We ran r2SCAN on ordered Ga0.5Al0.5Te (Pna21, No. 33) and found that its heat of formation is -0.31 eV atom⁻¹. We ran r2SCAN on MnRhTe (F-43m, No. 216) and found that its magnetic moment is 1.37 Bohr magnetons per atom. When PoTeSe (R3m, No. 160) is calculated with HSE06, the theoretical smallest direct gap is 1.13 eV. When ThPtP (P-6m2, No. 187) is calculated with PBEsol, the electron-phonon resistivity at 300 K is 73.0 μΩ·cm. When ZnThO3 (Pnma) is calculated with r2SCAN, the magnetic moment is 0.00 Bohr magnetons per atom. We ran r2SCAN+rVV10 on TlAuS2 (P3121) and found that its theoretical band gap Eg is 0.65 eV. When BaCa2I3Br3 (P2/m, No. 10) is calculated with PBE, the heat of formation is -1.89 eV atom⁻¹. When PdPtS2 (Pmmm, No. 47) is calculated with HSE06, the theoretical band gap Eg is 1.06 eV. When LiFeF4 (I41md, No. 109) is calculated with r2SCAN+rVV10, the heat of formation is -2.83 eV atom⁻¹. We ran PBEsol ΔSCF, scaled to measurement on calcite lutetium borate (R-3c, No. 167) and found that its predicted lowest Ce³⁺ 4f → 5d excitation energy is 3.74 eV. When Li2CuMn3N3 (Pmmn) is calculated with r2SCAN, the heat of formation is -0.38 eV atom⁻¹. We ran PBE on Rh2Ga (I4/mmm, No. 139) and found that its heat of formation is -0.37 eV atom⁻¹.